Calculated properties

Task: estimate the PET-MAD-S 1.6 (machine-learned potential) result for wurtzite ZnSe in P6₃mc, No. 186 (+3% equibiaxial strain in (0001)).
Answer: volume 23.8 Å³/atom
Measurements on unstrained ZnSe (P63mc) find a volume of 22.39 Å³/atom (diffraction).

Q: What does GGA-PBEsol give for HfCoNiSi₂ in I4̄m2, No. 119 (+2.4% equibiaxial strain in (001))?
A: The relative change in the (001) interplanar spacing is -2.429 %.

Task: estimate the AM05 result for PbAl2TiO6 in I-42m (at 10 GPa).
Answer: harmonic mean of the directional hole effective masses 0.761 m0

Q: What does rev-vdW-DF2 give for ordered W₀.₅Mo₀.₅STe in P6̄m2, No. 187 (under biaxial strain of +1.6% in the (101̄0) plane, other dimensions fixed)?
A: The average nearest-neighbor distance ⟨dNN⟩ is 2.585 angstrom, the minimum first-shell distance around Mo is 2.457 angstrom and the distance from molybdenum to the furthest atom in its first coordination sphere is 2.470 angstrom.

Q: What does SevenNet-0 (machine-learned potential) give for ZrSnGe₄Si₂O₁₆ in Cm, No. 8?
A: The volume is 10.0 Å³/atom.

Q: What does MACE-MPA-0 (machine-learned potential) give for ordered Sn₀.₅Ge₀.₅ in Pm, No. 6?
A: The volume is 28.8 Å³/atom.

Task: estimate the LDA result for Ga₂SeTe₂ in R3̄m, No. 166.
Answer: calculated electronic band gap 0.00 eV
Measurements on Ga2SeTe2 (defect zincblende, vacancies without long-range order, F-43m) find a band gap of 1.27 eV (optical transmission and reflectance).

Q: What does PW91+U give for GdCuAs2 in P4/nmm (remark: doubtful)?
A: The spin polarisation of the electronic states near the Fermi level is -1.16 %.

Task: estimate the GW (G0W0@PBE) result for ordered KTa₀.₅Nb₀.₅O₃ in Fm3̄m, No. 225.
Answer: calculated smallest direct gap 2.724 eV

Q: What does GGA-PBE give for PdHg₂Zn in Pmm2, No. 25 (+3% equibiaxial strain in (001)) (remark: doubtful)?
A: The energy difference ΔE with respect to the unstrained lattice is 5.094 meV atom⁻¹.

Task: estimate the B3LYP result for ScBi₂GaO₆ in R3, No. 146.
Answer: calculated smallest direct gap 4.802 eV

Task: estimate the PET-MAD-S 1.6 (machine-learned potential) result for K2PdAgF6 in Fm-3m.
Answer: formation energy from the elements -2.13 eV/atom

Q: What does GGA-PBE give for Cu2AlB2 in Cmmm?
A: The density of states N(E) averaged over approximately EF ± 0.2 eV is 0.297 states/eV per atom.

Task: estimate the PW91 result for YSn3 in Fm-3m.
Answer: volume 28.0 Å³/atom

Task: estimate the GGA-PBE result for a 2D sheet of VHfS₂Se₂ (biaxially strained in plane by +0.5%) (remark: doubtful).
Answer: density of states N(E) averaged over approximately EF ± 0.2 eV 0.484 states/eV per atom

Task: estimate the SevenNet-0 (machine-learned potential) result for Sc2InAlO6 in P-6m2.
Answer: lowest q = 0 optical phonon frequency ν_opt (minus sign if imaginary) -118.1 1/cm

Q: What does GGA-PBEsol give for 6H-Ba₄Ta₂O₉ in P6₃/m, No. 176 (+2.4% equibiaxial strain in (0001))?
A: The calculated smallest direct gap is 4.117 eV.

Task: estimate the HSE06@PBE result for Na3InF6 in Fm-3m (at 10 GPa).
Answer: calculated electronic band gap 7.28 eV

Q: What does GGA-PBEsol give for ordered ThNBr₀.₅Cl₀.₅ in P2₁/m, No. 11 (-1.5% equibiaxial strain in (001))?
A: The volume is 19.3 Å³/atom.

Q: What does PBE+D3(BJ) give for ScBP₂ in P3̄m1, No. 164?
A: The formation energy from the elements is -0.55 eV/atom.

Task: estimate the GGA-PBEsol result for Li₃CaGaTe₄ in P4̄3m, No. 215.
Answer: bulk modulus B 33 GPa

Q: What does rSCAN give for ordered Mg₀.₅Zn₀.₅O in P4̄m2, No. 115 (remark: doubtful: it includes the strain energy of another functional's geometry)?
A: The formation energy from the elements is -2.29 eV/atom.

Task: estimate the GGA-PBEsol result for ordered Hf₀.₅Ti₀.₅S₂ in R3̄m, No. 166.
Answer: formation energy from the elements -1.18 eV/atom

Task: estimate the PET-OMAD-S (machine-learned potential) result for CuPt-ordered InP₀.₅As₀.₅ (-1.5% equibiaxial strain in (101̄0)).
Answer: volume 26.3 Å³/atom

Q: What does r²SCAN give for Sc4In3N7 in C2/m?
A: The length of lattice vector a is 10.71 angstrom, the lattice constant b is 3.236 angstrom, the c is 9.683 angstrom, the crystal density is 6.194 g/cm3, the average nearest-neighbor distance ⟨dNN⟩ is 2.246 angstrom and the lattice parameter β (conventional cell) is 96.00 degrees.

Q: What does WC give for W₂MoSi₆ in C2/m, No. 12?
A: The density of states N(E) averaged over approximately EF ± 0.2 eV is 0.084 states/eV per atom.

Q: What does Tersoff (force field) give for GeSi₁₃ in R3m, No. 160 (+2% equibiaxial strain in (0001))?
A: The volume is 20.8 Å³/atom.

Q: What does GGA-PBE give for KLaTi₂O₆ in Amm2, No. 38?
A: The low-frequency dielectric constant is 267.9.

Task: estimate the MACE-MPA-0 (machine-learned potential) result for rock-salt CdS in Fm-3m (+3% biaxial strain in the (001) plane) (remark: without LO-TO splitting).
Answer: highest-frequency Γ mode without LO–TO splitting 178 1/cm
Experiment gives CdS (F-43m) a highest zone-centre phonon of 246 cm⁻¹ (film, 4.1 nm, 100 K, in situ resonant Raman).

Task: estimate the SevenNet-l3i5 (machine-learned potential) result for Sn₂SiGe₃ in P3m1, No. 156.
Answer: formation energy from the elements 0.07 eV/atom

Task: estimate the rigid-ion Morse (force field) result for SnGeSi2O8 in P3 (+2.4% biaxial strain in the (0001) plane).
Answer: volume 20.6 Å³/atom

Q: What does PBE+D3(BJ) give for Li2ZnGeO4 in C2/m?
A: The volume is 9.1 Å³/atom.